{"formula": "Hf2ZrSe6", "sg": "P-3m1", "xc": "r2SCAN+rVV10", "calculated band gap [eV]": 0.43}
{"formula": "O6 Pb2 Ti1 Zr1", "sg": "Pmm2", "xc": "PBE", "remark": "doubtful", "mean electron mass [m_e]": 1.14}
{"formula": "In", "sg": "Im-3m", "case": "body-centred cubic before optimization", "xc": "PBEsol", "volume [Å³/atom]": 25.8, "observed": "In (I4/mmm): volume = 25.49 Å³/atom (diffraction)"}
{"formula": "Pb1 S1 Se2 Zn2", "sg": "P-3m1", "xc": "PET-OMAD-S (machine-learned potential)", "elastic constant C44 [GPa]": 33.38}
{"formula": "As1 Cu3 Se4", "sg": "I-42m", "xc": "LDA", "volume [Å³/atom]": 20.5}
{"formula": "Br1 I2 Pb1 Rb1", "sg": "P4/mmm", "xc": "LDA", "calculated band gap [eV]": 1.37}
{"formula": "O2 Sn1 Zn1", "sg": "P2_1/m", "xc": "r2SCAN+D3(BJ)", "energy of formation [eV/atom]": -1.35}
{"formula": "Ag3 Fe2 Pd3", "sg": "P4mm", "xc": "EAM (force field)", "volume [Å³/atom]": 14.9}
{"formula": "vacancy-ordered double perovskite Cs2TeCl6", "sg": "Fm-3m", "case": "-1% [110] uniaxial strain", "xc": "LDA", "remark": "doubtful", "mean electron mass [m_e]": 0.48}
{"formula": "AgAlTe2", "sg": "I-42d", "case": "-0.8% biaxial strain in the (001) plane", "xc": "rev-vdW-DF2", "hole mass (harmonic mean over directions) [m_e]": 0.244, "energy relative to the unstrained cell [meV/atom]": 0.540, "mean in-plane stress, positive in tension [GPa]": -0.348}
{"formula": "Ag10 Cu2 Sb1 Sn3", "sg": "Pm", "case": "+0.8% [010] uniaxial strain", "xc": "r2SCAN", "lattice constant a [Å]": 6.000, "lattice constant b [Å]": 4.745, "lattice constant c [Å]": 10.25, "density [g/cm³]": 9.584, "mean distance to the nearest neighbour [Å]": 2.868, "shortest distance from Sn to its first shell of neighbours [Å]": 2.819}
{"formula": "SnSi3O8", "sg": "P2/m", "case": "Pm order", "xc": "rigid-ion Morse (force field)", "energy relative to the P2/m order [meV/atom]": 0.000}
{"formula": "Mg1 O2 Sn1", "sg": "Pm", "case": "external pressure of 7.5 GPa", "xc": "r2SCAN+D3(BJ)", "calculated smallest direct gap [eV]": 1.349}
{"formula": "Fe2 Mn1 Ni2", "sg": "R-3m", "xc": "MACE-MPA-0 (machine-learned potential)", "shear modulus (Hill average) [GPa]": 77.63, "Young's modulus (Hill average) [GPa]": 202.9, "elastic constant C11 [GPa]": 319.1, "elastic constant C12 [GPa]": 138.8, "elastic constant C13 [GPa]": 82.85, "elastic constant C33 [GPa]": 331.0}
{"formula": "Cr1 Ge2 Mo1 S6", "case": "2D form", "xc": "PBE", "remark": "not the ground state", "density of states within about 0.2 eV of the Fermi level [states/eV per atom]": 0.373, "spin polarisation near the Fermi level [%]": 24.14, "largest spin moment on one atom [μB]": 2.892}
{"formula": "Fe1 Ga1 Na4 O5", "sg": "Cmcm", "xc": "PBE+U", "energy of formation [eV/atom]": -1.80}